Benchmark for LaBe13 (Fm-3c)

Band gap
- calculated, r2SCAN+rVV10: 0.00 eV
- calculated, r²SCAN: 0.00 eV
- lab: 0 eV (a metal, no gap)

Density
- calculated, r2SCAN+rVV10: 3.02 g/cm³
- calculated, r²SCAN: 3.02 g/cm³
- lab: 2.98 g/cm³ (X-ray density)

Debye temperature
- calculated, r²SCAN: 946 K
- lab: 950 K (roughly, from the low-temperature heat capacity, on a single crystal)